Computed values

TaTiSi (space group Fmmm, No. 69), on the lattice of HfTiSi by DFT-r2SCAN → electron-phonon coupling constant λ 0.414, electronic MFP λe (T = 300 K) 3.697 nm
Na3ZnF6 (space group C2/m) by DFT-HSE06 → mean atomic volume 12.9 Å³ per atom
Ga3AlPSb3 (space group Pmm2, No. 25) by DFT-r2SCAN → calculated direct gap Eg,dir 0.531 eV
Ta2CN (space group P3m1, No. 156), -3% biaxial strain in the (0001) plane by DFT-r2SCAN (remark: without LO-TO splitting) → highest Γ-point phonon frequency 710 cm-1
aluminium monotelluride (space group C2/m, No. 12) by HISS → DOS within ~0.4 eV of EF 0.366 states/eV per atom
NaIrS2 (space group R-3m, No. 166) by optB88-vdW → CBM effective mass 0.37 m_0
tungsten monophosphide (space group I41md, No. 109) by BEEF-vdW → mean atomic volume 14.7 Å³ per atom; vs experimental value: WP (Pnma): volume 14.39 Å³/atom (diffraction)
Sc2GaC (space group R3m) by DFT-PBEsol → Debye characteristic temperature from elastic data 404.3 K
MgNbVO2F8 (space group Cm, No. 8) by SevenNet-l3i5+D3(BJ) (machine-learned potential) → GH 10.35 GPa, E_Hill 27.29 GPa, maximum zone-centre vibrational frequency of the computational cell 1065 cm-1, ΔE_mix vs. C2/m MgV2O2F8 and C2/m MgNb2O2F8 1.398 meV per atom, polycrystalline Poisson's ratio ν (Hill average) 0.318
BaAl2O4 (space group Ama2) by DFT-PBEsol → calculated direct gap Eg,dir 3.935 eV; vs experimental value: BaAl2O4 (P63): optical gap 6.5 eV (roughly, at 10 K, by ultraviolet excitation spectroscopy, on a powder)
V2W3 (space group R-3m, No. 166) by DFT-PBEsol → (ρλ)_c 8.922 10⁻¹⁶ Ω m², polycrystalline Poisson's ratio ν (Hill average) 0.324, longitudinal sound speed in the polycrystalline material 5.290 km s⁻¹, vt (polycrystal) 2.697 km s⁻¹, Debye characteristic temperature from elastic data 368.6 K
Al2AsSb (space group Pmn21, No. 31) by SCAN → CBM effective mass 0.34 m_0
BeCd3SeTe3 (space group Amm2, No. 38) by MACE-MPA-0 (machine-learned potential) → mean atomic volume 31.1 Å³ per atom
tetragonal zirconium(IV) oxide by DFT-HSE06 → calculated band gap Eg 5.71 eV; vs experimental value: band gap 5.8 eV (tetragonal)
HfZr2S3Se3 (space group P3m1, No. 156) by rev-vdW-DF2 → mh* (harmonic average over directions) 0.291 m_0
CsScGeBr6 (space group P312, No. 149) by DFT-r2SCAN → lowest optical-branch frequency at the BZ center (negative for an imaginary mode) 21.37 cm-1, average electronic part of the relative permittivity 3.357, orientationally averaged refractive index in the long-wavelength limit 1.832, refractive index difference ne − no -0.269
Ba2HfPdO6 (space group Fm-3m, No. 225) by DFT-PBEsol → K0 171 GPa
Y6Zn3AlGa2 (space group Immm, No. 71), +2.4% uniaxial strain along [001] by DFT-HSE06 → mean atomic volume 23.3 Å³ per atom
Cu3BiS4 (space group I-42m, No. 121) by HISS → DOS within ~0.2 eV of EF 0.238 states/eV per atom
Pd7Cd (space group Fm-3m, No. 225), +2.4% uniaxial strain along [110] by MS-B86bl → DOS within ~0.2 eV of EF 1.409 states/eV per atom, elastic strain energy 2.770 meV per atom, uniaxial normal stress (compression negative) 2.352 GPa
fergusonite lutetium orthotantalate (space group C2/c, No. 15), -1.5% uniaxial strain along [001] by DFT-r2SCAN → mean atomic volume 11.8 Å³ per atom; vs experimental value: unstrained LuTaO4 (P2/c): volume 11.92 Å³/atom (diffraction)
CuGeP2 (space group I-42d, No. 122), -1% biaxial strain in the (001) plane by DFT-r2SCAN → DOS within ~0.2 eV of EF 0.484 states/eV per atom, elastic strain energy 1.188 meV per atom, average of the two in-plane principal stresses (tension taken as positive) -1.022 GPa
NaBaAgSnTeS3 (space group P1) by DFT-HSE06 → calculated band gap Eg 2.19 eV
β-tellurium(VI) oxide, -1.5% biaxial strain in the (11-20) plane by MS-B86bl → calculated band gap Eg 1.61 eV; vs experimental value: unstrained TeO3 (R-3c): band gap 3.1 eV (reanalysis of a published diffuse reflectance spectrum)
zinc-blende cadmium monosulfide (space group F-43m, No. 216), +3% biaxial strain in the (111) plane, other dimensions held by DD-PBE0 → calculated band gap Eg 1.84 eV; vs experimental value: unstrained CdS (sphalerite, F-43m): band gap 2.42 eV (298 K)
HgPtCl6 (space group C2/m, No. 12), -1.5% uniaxial strain along [001] by r²SCAN+D3(BJ) → lowest optical-branch frequency at the BZ center (negative for an imaginary mode) 47.16 cm-1
lithium hexachlorohafnate (space group R-3, No. 148), -2% uniaxial strain along [11-20] by DD-r²SCANH → calculated direct gap Eg,dir 7.492 eV
Sr2Fe2OSe2F2 (space group I4/mmm, No. 139), at 12 GPa by PBEsol+DMFT → calculated band gap Eg 2.13 eV
Na3HF2 (space group Immm, No. 71), -0.8% uniaxial strain along [001] by SevenNet-0 (machine-learned potential) → mean atomic volume 13.2 Å³ per atom
Mo2PtRh (space group Cmmm) by PET-OMat-S (machine-learned potential) → lowest optical-branch frequency at the BZ center (negative for an imaginary mode) 84.65 cm-1
Nb3Se (space group Pm-3n, No. 223) by DFT-r2SCAN → DOS within ~0.2 eV of EF 0.587 states/eV per atom
InAl3Sb4 (space group P3m1), +1% biaxial strain in the (11-20) plane by DFT-r2SCAN (remark: without LO-TO splitting) → highest Γ-point phonon frequency 319 cm-1